Q: What does r2SCAN give for Zr4NS in I41md?
A: The average QTAIM atomic volume of Zr is 19.1 Å³, the average QTAIM atomic volume of N is 13.1 Å³ and the average QTAIM atomic volume of S is 21.8 Å³.

Q: What does r2SCAN+rVV10 give for CeKBr₅ in C2/c, monoclinic?
A: The electron density-of-states effective mass is 50 mₑ, the conduction-band effective DOS at room temperature is 8.8e+21 per cm³, the energy separation between the two lowest conduction bands is 0.00 eV, the hole effective mass mp* is 4.0 mₑ, the density of states effective mass of holes is 6.0 mₑ and the effective valence band density of states (300 K) is 3.7e+20 per cm³.

Task: estimate the HSE06 result for Cs3PrAc2O6 in C2/m (remark: 4f levels left out).
Answer: theoretical direct band gap 3.85 eV, theoretical SOC-corrected band gap 3.64 eV and theoretical min. direct gap (incl. SOC) 3.64 eV

Task: estimate the r2SCAN result for Al₂Ca₃Ge₄ in C2/m, monoclinic.
Answer: N_3d(EF) of Ca in states/(eV·Ca atom) 0.022, N_3p(EF) of Al in states/(eV·Al atom) 0.008, N_4s(EF) of Ge in states/(eV·Ge atom) 0.003 and N_4p(EF) of Ge in states/(eV·Ge atom) 0.016

Task: estimate the r2SCAN result for Al3C in R-3m.
Answer: DOS(EF) 0.25 per eV per atom

Task: estimate the r2SCAN+U result for CuTa2O6 in Immm.
Answer: size of the spin moment per copper atom with spin-orbit interaction included 0.70 μB

Task: estimate the r2SCAN+rVV10 result for V₂MnS₆ in C2/m, monoclinic.
Answer: total magnetic moment per atom 0.56 μB/atom

Q: What does r2SCAN+rVV10 give for C₆H₉Cl₃N₂O₅Sn in P1̄, triclinic?
A: The formation energy per atom is -0.73 eV atom⁻¹.

Task: estimate the r2SCAN result for cesium hexafluoroniobate in R3̄, rhombohedral.
Answer: second-order elastic constant C11 31.5 GPa, second-order elastic constant C12 8.7 GPa, second-order elastic constant C13 4.2 GPa, second-order elastic constant C33 31.3 GPa, second-order elastic constant C44 3.0 GPa and second-order elastic constant C14 -0.6 GPa

Q: What does r2SCAN+rVV10 give for C₇H₄ONBr in P2₁, monoclinic?
A: The cell volume per atom is 11.3 Å^3/atom.
Measurements on it find a volume of 11.71 Å³/atom (100 K, diffraction).

Q: What does r2SCAN give for AlGa₃Sr₂ in Fmmm, orthorhombic?
A: The formation energy per atom is -0.53 eV atom⁻¹.

Q: What does r2SCAN+rVV10 give for 1T-platinum diselenide?
A: The mean Bader effective charge QB of Pt is 0.16 e and the mean Bader effective charge QB of Se is -0.08 e.

Q: What does HSE06 give for RuHgTlCl₆ in C2, monoclinic?
A: The theoretical direct band gap is 1.64 eV.

Task: estimate the r2SCAN result for InAuNi in Imma, orthorhombic.
Answer: shear modulus G 49.3 GPa, E 129 GPa, negative ratio of transverse to axial strain 0.31, density ρ 11.2 g/cm3, bulk modulus of elasticity 111 GPa and elastic anisotropy (universal index) 0.92

Q: What does r2SCAN+U+rVV10 give for MnHg₂KBr₈ in P1̄, triclinic?
A: The effective valence band density of states (300 K) is 8.8e+19 per cm³, the valence-band separation Ev1 − Ev2 within the VBM spin channel is 0.22 eV and the energy separation between the spin-up and spin-down valence-band maxima is 0.28 eV.

Task: estimate the r2SCAN result for Li4YbN2 in I41/amd.
Answer: shortest Li–N bond length 1.87 angstrom and shortest Yb–N bond length 2.41 angstrom

Q: What does r2SCAN give for Ga₂Hf₂Mg in P4/mbm, tetragonal?
A: The L* value is 79, the color coordinate a* is 1, the CIELAB b* is 6 and the C* is 6.

Q: What does r2SCAN+rVV10 give for CsTlB2Cl8 in R-3?
A: The mean Bader effective charge QB of Cs is 0.88 e, the mean Bader effective charge QB of Tl is 0.81 e, the mean Bader effective charge QB of B is 2.04 e and the mean Bader effective charge QB of Cl is -0.72 e.

Task: estimate the r2SCAN shifted to the HSE06 gap result for ThCdCs₂O₄ in P2/m, monoclinic.
Answer: threshold energy for direct absorption of 1 per micrometer 4.09 eV, theoretical onset–gap separation (E_onset − E_gap) 0.48 eV, threshold energy for direct absorption of 10 per micrometer 4.90 eV, optical absorption coefficient for vertical transitions at a wavelength of 589 nm 0.00 per μm and η_max of an ideal 0.5 μm thick solar cell (direct transitions only) 0.0 %

Q: What does r2SCAN+rVV10 give for C₂₄H₂₄F₆PS₁₆ in P1̄, triclinic?
A: The L* value is 42, the color coordinate a* is -2, the CIELAB b* is -3 and the C* is 4.

Task: estimate the r2SCAN result for InAg₄Y in F4̄3m, cubic.
Answer: DOS(EF) 0.063 per eV per atom

Task: estimate the HSE06 result for GdCrTeO6 in P-31c.
Answer: theoretical bandgap energy 4.51 eV

Q: What does r2SCAN+rVV10 give for Cu₂TeBr in P4mm, tetragonal?
A: The position of the reflectivity dip is 480 nm and the reflectivity at the bottom of the spectral dip is 14 %.

Q: What does r2SCAN+rVV10 give for ReLa₇Br₁₂ in R3̄, rhombohedral?
A: The DOS(EF) is 0.18 per eV per atom.

Q: What does r2SCAN give for Ni2In2Ga in Immm?
A: The mean Bader effective charge QB of Ni is -0.51 e, the mean Bader effective charge QB of In is 0.43 e and the mean Bader effective charge QB of Ga is 0.15 e.

Q: What does r2SCAN+rVV10 give for Ta₂CrS₆ in C2/m, monoclinic?
A: The electron m* (∥ b) is 0.56 mₑ, the effective electron mass at 13° to the [101] direction is 1.5 mₑ and the effective electron mass at 2° to the [101̄] direction is 16 mₑ.

Task: estimate the r2SCAN result for Ag8TeSe2 in Cm.
Answer: plasma frequency 0.87 eV, Fermi velocity vF (rms) 2.64 ×10⁵ m/s, λ × ρ0 187 ×10⁻¹⁶ Ω m², min. plasma freq. 0.78 eV, largest intraband plasma frequency 0.96 eV and product of resistivity and electron mean free path along the most favourable axis 159 ×10⁻¹⁶ Ω m²

Q: What does r2SCAN+rVV10 give for TmDy₃Na₄Se₈ in R3̄m, rhombohedral?
A: The in-plane (ab) hole effective mass is 0.53 mₑ and the hole effective mass along the c axis is 2.9 mₑ.

Task: estimate the r2SCAN result for La2NiAl in R3m.
Answer: reflectance (λ = 450 nm) 59 %, reflectance (λ = 550 nm) 58 %, reflectance (λ = 633 nm) 58 % and reflectance (λ = 650 nm) 58 %

Q: What does r2SCAN give for ZnH₂Se₂O₈ in P2₁/c, monoclinic?
A: The electron occupation of the 3d subshell per zinc atom is 9.9, the occupied Zn 3d band center relative to the valence band maximum is -3.50 eV, the electron occupation of the 1s subshell per hydrogen atom is 0.3, the occupied H 1s band center relative to the valence band maximum is -7.18 eV, the electron occupation of the 4p subshell per selenium atom is 1.4 and the occupied Se 4p band center relative to the valence band maximum is -5.55 eV.

Task: estimate the r2SCAN+rVV10 result for Y4Bi2SbSe in P2/m.
Answer: average QTAIM atomic volume of Y 17.0 Å³, average QTAIM atomic volume of Bi 43.0 Å³, average QTAIM atomic volume of Sb 41.8 Å³ and average QTAIM atomic volume of Se 35.1 Å³

Task: estimate the r2SCAN result for ScPtAl5 in P4/mmm.
Answer: interband part of Im ε(ω) at a photon energy of 0.5 eV 14, interband part of Im ε(ω) at a photon energy of 0.75 eV 15, interband part of Im ε(ω) at a photon energy of 1 eV 16, interband part of Im ε(ω) at a photon energy of 1.25 eV 22, interband part of Im ε(ω) at a photon energy of 1.5 eV 23 and interband part of Im ε(ω) at a photon energy of 2 eV 24